Calculated properties

MgZn2O3 (space group P3m1, trigonal), point defect Cu_Mg (site 2 of 2), substitution level 1/6 by HSEsol (remark: doubtful) → calculated width of the largest electronic gap close to EF 2.618 eV; vs measured: MgZn2O3 (alloy, P63mc): band gap = 3.99 eV (film, optical transmission)